La2Pt2Al intermetallic (Immm, No. 71) by DFT-HSE06 → atomic volume 23.0 Å^3/atom
calcium platinum gallium germanide (CaPt2GaGe) (I4mm, No. 107) by r²SCAN+D3(BJ) → atomic volume 18.2 Å^3/atom
Sc4Au3Al intermetallic (R-3m, No. 166), pressurized to 3 GPa by MACE-MPA-0 (machine-learned potential) → atomic volume 19.2 Å^3/atom
magnesium yttrium oxide (MgY3O) (Pm-3m, No. 221) by DFT-r2SCAN → atomic volume 22.6 Å^3/atom
PbHg2ZnTe4 (P-4m2) by r²SCAN+rVV10+SOC → atomic volume 35.4 Å^3/atom
palladium zinc phosphide (Pd5ZnP) (P4/mmm, No. 123) by DFT-PBEsol → atomic volume 14.4 Å^3/atom
vanadium iridium silicide (V2Ir3Si) (P4/mmm, No. 123) by TM → atomic volume 13.3 Å^3/atom
tungsten nitride (WN2) (Fd-3m, No. 227), +2.4% (001) biaxial strain by DFT (LDA) → atomic volume 25.1 Å^3/atom [experiment: unstrained WN2 (R-3m): volume = 13.18 Å³/atom (diffraction)]
tetradymite Bi2Te2S, uniaxial strain ∥ [11-20]: -2% by rVV10 → atomic volume 32.6 Å^3/atom [experiment: unstrained Bi2Te2S (R-3m): volume = 32.29 Å³/atom (diffraction)]
Cs5RbAu4I2 (C2/m) by DFT-r2SCAN → atomic volume 50.7 Å^3/atom
ordered Cd0.5Hg0.25Zn0.25Te0.75S0.25 (Pmm2, No. 25) by r²SCAN+D3(BJ)+SOC → atomic volume 30.1 Å^3/atom
In5N4P (R3m, No. 160) by DFT-r2SCAN → atomic volume 17.3 Å^3/atom
Sr2ZnNi3Si4N2 (C222, No. 21) by DFT-r2SCAN → atomic volume 15.0 Å^3/atom
BaCd2AuZn intermetallic (I4mm, No. 107) by DFT-r2SCAN → atomic volume 25.2 Å^3/atom
B1 MgO by vdW-DF2 → atomic volume 10.1 Å^3/atom [experiment: volume = 9.34 Å³/atom (diffraction)]
MgPd2In3 intermetallic (P6/mmm, No. 191) by vdW-DF-C09 → atomic volume 21.2 Å^3/atom
barium strontium platinum bromide (BaSrPtBr) (P21/m, No. 11) by r²SCAN+SOC → atomic volume 32.5 Å^3/atom
Mo2IrCuAl2 (F222) by PET-OMAD-S (machine-learned potential) → atomic volume 14.7 Å^3/atom
NbRuPt2 intermetallic (P4/mmm, No. 123) by DFT-HSE06 → atomic volume 14.9 Å^3/atom
lanthanum rhenium silicide (LaReSi2) (Cmcm, No. 63) by DFT-PBEsol → atomic volume 19.0 Å^3/atom
yttrium aluminum oxide (YAlO3) (Pnma, No. 62) by DFT-HSE06 → atomic volume 10.1 Å^3/atom [experiment: YAlO3 (P63/mmc): volume = 12.34 Å³/atom (diffraction)]
tantalum nickel silicide (Ta8NiSi3) (P422, No. 89) by MACE-MPA-0 (machine-learned potential) → atomic volume 16.0 Å^3/atom
ordered In0.75Al0.25P0.75Sb0.25 (Pmm2, No. 25) by revTPSS → atomic volume 26.6 Å^3/atom
TiCoAuGa intermetallic (I-4m2, No. 119), pressurized to 4 GPa by rMS-RPBEl → atomic volume 14.2 Å^3/atom
hafnium zirconium carbide (HfZr2C3) (P3m1, No. 156) by WC → atomic volume 16.0 Å^3/atom
MgMn3Se2Te2 (P3m1, No. 156), pressurized to 8 GPa by DFT (LDA) (remark: doubtful) → atomic volume 19.3 Å^3/atom
Cs2K2Cd4AsP3 (Cm), at 1 GPa by DFT-HSE06 → atomic volume 30.1 Å^3/atom
Rb2PbZnF6 (Fm-3m) by DFT-r2SCAN → atomic volume 17.4 Å^3/atom
Mg5Y intermetallic (P4/mmm, No. 123) by DFT-PBEsol → atomic volume 23.8 Å^3/atom
ordered In0.4Al0.6Sb0.8As0.2 (R3m, No. 160) by r²SCAN+rVV10 → atomic volume 30.1 Å^3/atom
silver nickel oxide (Ag2NiO2) (R-3m, No. 166) by DFT-r2SCAN → atomic volume 11.8 Å^3/atom [experiment: volume = 11.82 Å³/atom (diffraction)]
gold aluminum sulfide (AuAlS2) (P2/c, No. 13), uniaxial strain ∥ [001]: +2.25% by DFT-HSE06 → atomic volume 19.1 Å^3/atom